1. cubic dipotassium hexabromorhenate, +2% biaxial strain in the (111) plane: optB86b-vdW (remark: not the ground state) max. atomic spin moment m_s 2.350 Bohr magnetons
2. manganous sulfide [R3̄m], -2.4% biaxial strain in the (0001) plane: r2SCAN meta-GGA max. atomic spin moment m_s 4.238 Bohr magnetons; vs experiment: unstrained MnS (Fm-3m): ordered moment = 4.54 μB (for Mn, at 4.2 K, by neutron diffraction)
3. Y₂CoGa₈ [P4/mmm]: DFT (PBE) max. atomic spin moment m_s 0.000 Bohr magnetons
4. FeNiCl₄ [C2/m]: rev-vdW-DF2 max. atomic spin moment m_s 3.543 Bohr magnetons
5. VO2 [Imma]: DFT (PBEsol) max. atomic spin moment m_s 1.035 Bohr magnetons
6. Ni20Zn2GaB6 [Fm-3m]: DFT (PBE) max. atomic spin moment m_s 0.000 Bohr magnetons
7. NaCrO2 [C2/m], at 4 GPa: revTPSS max. atomic spin moment m_s 2.710 Bohr magnetons
8. CuFeSe₂O₈ [C2/m]: r2SCAN meta-GGA max. atomic spin moment m_s 3.850 Bohr magnetons
9. RbTl₇Mn₂O₆ [C2/m]: PBE+U max. atomic spin moment m_s 4.450 Bohr magnetons
10. NiWO4 [P2/c], -3% biaxial strain in the (100) plane: DFT (PBEsol) max. atomic spin moment m_s 1.494 Bohr magnetons, E(ε) − E(0) 17.32 meV per atom, mean in-plane normal stress in the tension-positive convention -8.671 GPa; vs experiment: NiWO4 (P2/c): ordered moment = 2.25 μB (for Ni, by neutron diffraction, on a single crystal)
11. WCo₂ [Fd3̄m]: WC (remark: doubtful: the smearing may have much effect on the result) max. atomic spin moment m_s 0.000 Bohr magnetons
12. Zn₃InFeO₆ [Cm]: r2SCAN meta-GGA max. atomic spin moment m_s 3.980 Bohr magnetons
13. LaFe₉P₅ [P6₃/mmc]: DFT (PBE) max. atomic spin moment m_s 1.750 Bohr magnetons
14. Pb₄CrBi₃O₁₃ [R3m]: r2SCAN meta-GGA max. atomic spin moment m_s 2.780 Bohr magnetons
15. Cu₂CdSnO₄ [P4mm]: DFT (PBE) (remark: doubtful) max. atomic spin moment m_s 0.091 Bohr magnetons
16. Cs₂MnFeS₄ [Imm2], -3% biaxial strain in the (001) plane, other dimensions held: DFT (PBE) (remark: not the ground state) max. atomic spin moment m_s 2.220 Bohr magnetons, E(ε) − E(0) 6.863 meV per atom, mean in-plane normal stress in the tension-positive convention -1.240 GPa